Calculated properties

According to r²SCAN, Nb₃Mo in Fm3̄m has a cell volume per atom of 17 Å³/atom.
According to r2SCAN+U, cuprous ferrite in I4̄2d has a bulk modulus K of 132 GPa. In experiments on CuFeO2 (R-3m), the bulk modulus is 148 GPa (powder, high-pressure X-ray diffraction).
At the r²SCAN level, InVO4 in I41/a shows a bulk modulus K of 165 GPa. In experiments on InVO4 (Cmcm), the bulk modulus is 69 GPa (powder, synchrotron X-ray diffraction in a diamond-anvil cell).
According to r²SCAN, Mg₅VO₆ in C2/m has a cell volume per atom of 9 Å³/atom.
According to r²SCAN, MnCoGa₈ in Pm3̄m has a cell volume per atom of 17 Å³/atom.
According to r2SCAN+rVV10, BeAs₂O₆ in C2 has a shear modulus of 38 GPa and a Young's modulus E of 92 GPa.
According to r²SCAN, ScGeBO₅ in P2₁2₁2₁ has a theoretical electronic band gap of 4.9 eV.
According to r²SCAN, Sr4HfV3O12 in Im-3m has a ρ of 6.05 g/cm³, an energy relative to the most stable decomposition products of 31 meV/atom and an energy of cohesion of 6.24 eV per atom.
At the r²SCAN level, Au₂RuO₆ in P2₁/m shows a ρ of 6.67 g/cm³, an energy of cohesion of 3.74 eV per atom and a density of states at the Fermi energy of 0.171 per eV per atom.
According to r2SCAN+rVV10, NiCu₄P₃ in Cc (no spin) has a cell volume per atom of 13 Å³/atom.
According to PBEsol, PrPtPb in F4̄3m (remark: 4f moments left out) has a total magnetic moment per atom of 0.0 μB per atom.
According to PBEsol, Ta2Zn4N in P3 has a ρ of 11.13 g/cm³ and a density of states at the Fermi energy of 0.28 per eV per atom.
According to r²SCAN, the (01-11) surface of BaSrGe4 in P-3m1 has a surface formation energy of 0.7 J m⁻².
According to r²SCAN, V₂MnH₆ in I4/mmm has a ρ of 4.46 g/cm³, an energy relative to the most stable decomposition products of -13 meV/atom, an energy of cohesion of 3.17 eV per atom and a density of states at the Fermi energy of 0.18 per eV per atom.
At the r²SCAN level, Ti₃Mn₃GeSi₂ in P6̄2m shows a shear modulus of 77 GPa and a Young's modulus E of 191 GPa.
At the r²SCAN level, FeNiSi in F-43m shows a bulk modulus K of 159 GPa.